Calculated properties

Crystal	Space group	System	Method	Remark	Result	lab value
CrTiBr6	P-31c	-	r2SCAN+U+rVV10	-	max. atomic moment 2.91 μ_B; magnetization 0.00 T; ferromagnetic stabilization energy relative to the lowest competing magnetic order -1 meV per magnetic atom	-
La4S2I3	P-3m1	-	r2SCAN+rVV10	-	cell volume per atom 32.0 Å3/atom	-
Nb5Si3	I4/mcm	(112) surface	DFT (r2SCAN)	-	E_surf 2.40 J/m2	-
hexagonal Nb5Si3B(11-20)	P6_3/mcm	-	DFT-PBEsol	-	E_surf 2.66 J/m2	-
tetragonal IrCeSiN	P4/nmm	-	DFT (r2SCAN)	-	calculated band gap 0.00 eV	-
Ti5NbO12	C2/m	-	r2SCAN, quasi-harmonic to first order	-	r²SCAN linear thermal expansion coefficient αc at 300 K 10.4 ppm/°C	-
orthorhombic V3Ca5O12	Pnma	-	DFT (r2SCAN)	-	formation enthalpy -3.09 eV/atom	-
rhombohedral Y3S2	R-3m	-	DFT (r2SCAN)	-	shear modulus of elasticity 46 GPa; tensile modulus 114 GPa	-
hexagonal PdCeAs	P6_3/mmc	-	r2SCAN+rVV10	the magnetic order is undecided	net magnetization 0.34 μB/atom	-
BiScS3	Pnma	-	r2SCAN+rVV10	-	conduction-band density of states effective mass 0.44 m₀; density of states effective mass of holes mdh 2.26 m₀; minimum interband spacing to the next-higher band over near-edge electron states 0.39 eV; m*e along the lightest axis 0.27 m₀; m*e along the heaviest axis 0.71 m₀; magnitude of the exchange splitting of the conduction band edge 0.00 eV	-
tetragonal ZrCeSb	I4/mmm	-	DFT (r2SCAN)	-	net magnetization 0.00 μB/atom	-
orthorhombic Mn3W3B4	Amm2	double counting: fixed, kelvin: 600	r2SCAN+DMFT at 600 K with a fixed double counting, paramagnetic	-	band gap of the paramagnetic state from DMFT 0.0 eV; maximum instantaneous local moment along a single axis (DMFT) 2.38 μ_B	-
monoclinic ZnC4O4N6H10Cl2	P2_1/c	-	an optimally tuned hybrid (PBE-based, with a spin-orbit correction)	-	min. direct gap minus Eg (optimally tuned hybrid DFT) 0.14 eV	-
tetragonal W8Ba7KO32	I-4	-	DFT (r2SCAN)	-	formation enthalpy -2.75 eV/atom	-
tetragonal SnTl4Te3	I4/mcm	-	r2SCAN+rVV10	-	net magnetization 0.00 μB/atom	-
orthorhombic NaTe	Pbcn	-	hybrid DFT (HSE06)	-	calculated minimum direct band gap 1.05 eV	-
hexagonal ZnCaOS	P6_3mc	-	hybrid DFT (HSE06)	-	calculated band gap 4.11 eV	band gap 4.27 eV (powder, diffuse reflectance)
ZnAlSbTe	R3m	-	an optimally tuned hybrid (PBE-based, with a spin-orbit correction)	-	min. direct gap minus Eg (optimally tuned hybrid DFT) 0.00 eV	-
monoclinic Cu4Rh4TeO32S7	Cm	-	hybrid DFT (HSE06)	-	formation enthalpy -1.06 eV/atom	-
rhombohedral Lu4Ba3O9	R32	-	DFT (r2SCAN)	-	K0 118 GPa	-
trigonal SnInAg2Y2(10-12)	P3m1	-	r2SCAN+rVV10	-	E_surf 1.19 J/m2	-
triclinic W2CuTbO8	P-1	-	DFT (r2SCAN)	4f moments left out	net magnetization 0.00 μB/atom	-
rhombohedral Ga2Zn2O5	R3m	Cu in an interstitial position	r2SCAN, against HSE06's band edges	-	ionization energy of the deepest defect level, measured from the nearer band edge 1.06 eV	-
orthorhombic Nb8SrO14	Pbam	-	DFT-PBEsol	-	shear modulus of elasticity 104 GPa; tensile modulus 262 GPa	-